Computed values

CuVF₇ in P2₁/m, monoclinic
functional: r²SCAN+U
V/N: 14 Å^3/atom

BaRuO₂N in P4/mmm, tetragonal
functional: r²SCAN+rVV10
net magnetization: 0.0 Bohr magnetons per atom

Rb2HfBr6 in P63mc
functional: HSE06
computed band-gap energy: 4.3 eV

Sr₂GdInTe₄ in I4/mmm, tetragonal
functional: r2SCAN
net magnetization: 0.0 Bohr magnetons per atom

NaSnO(AsO4) in C2/c
functional: PBE
V/N: 13 Å^3/atom

BaMn₂SbP in I4mm, tetragonal
functional: r2SCAN
D_calc: 5.41 g/cm3
energy relative to the most stable decomposition products: 29 meV per atom
atomization energy per atom: 3.76 eV atom⁻¹

LiSAF in F-43m, cubic
functional: r²SCAN0
computed direct gap E_g^dir: 11.53 eV
D_calc: 3.69 g/cm3
energy relative to the most stable decomposition products: 28 meV per atom
observed: LiSrAlF6 (P-31c): optical gap 10.4 eV (optical absorption edge); LiSrAlF6 (trigonal, P-31c): density 3.45 g/cm³ (300 K)

Ti₃Te₂S₂Cl₄ in P2/m, monoclinic
functional: HSEsol
computed direct gap E_g^dir: 0.31 eV
D_calc: 3.66 g/cm3
energy relative to the most stable decomposition products: 98 meV per atom

Ta4W3 in I4/mmm
functional: r2SCAN
computed band-gap energy: 0.0 eV

BaPd₄Ge₄ in I422, tetragonal
functional: r2SCAN
V/N: 20 Å^3/atom

gadolinium oxyhydroxide in Pmn2₁, orthorhombic, compare: structure
functional: PBE against the same structure
GGA-PBE energy difference, this structure minus the lower one in the trial report: 35 meV per atom

SrCoGe2O6 in P-31m
functional: r²SCAN+U
D_calc: 5.06 g/cm3
energy relative to the most stable decomposition products: 64 meV per atom

cesium tetrafluoroborate in I4₁/amd, tetragonal
functional: r²SCAN+rVV10
computed band-gap energy: 8.9 eV

CoAsO₄ in Imma, orthorhombic, NSP calculation
functional: r²SCAN+U
V/N: 10 Å^3/atom

Rh₃TlPb₂ in P6/mmm, hexagonal
functional: r2SCAN
D_calc: 12.30 g/cm3
energy relative to the most stable decomposition products: -29 meV per atom
atomization energy per atom: 4.13 eV atom⁻¹
electronic density of states at the Fermi level N(E_F): 0.51 per eV per atom

rubidium indium diselenide in I4/mcm, tetragonal
functional: r²SCAN+rVV10
E_f: -1.1 eV atom⁻¹

K₂ZnO₂ in Ibam, orthorhombic
functional: r2SCAN
net magnetization: 0.0 Bohr magnetons per atom

Nb2AsN in P63/mmc
functional: PBE
V/N: 14 Å^3/atom

RbBiF6 in P312
functional: HSE06
V/N: 24 Å^3/atom
observed: RbBiF6 (R-3): volume 16.93 Å³/atom (diffraction)

Mg₄ZnO₅ in R-3m, rhombohedral
functional: r²SCANh
E_f: -2.7 eV atom⁻¹

GdRhS₂ in P4/mmm, tetragonal
functional: the learned potential PET-OMATPES
energy of the lowest competing structure found relative to the crystal (both relaxed with a machine-learned potential only): -165 meV per atom

OsRhSb₅Se in P1, triclinic
functional: HSE06
computed direct gap E_g^dir: 0.33 eV

Hf2Ta5Co6 in R-3m
functional: r2SCAN
computed band-gap energy: 0.0 eV

Sr₂Mn₂BiAs₃ in Imm2, orthorhombic
functional: r²SCAN+rVV10
E_f: -0.9 eV atom⁻¹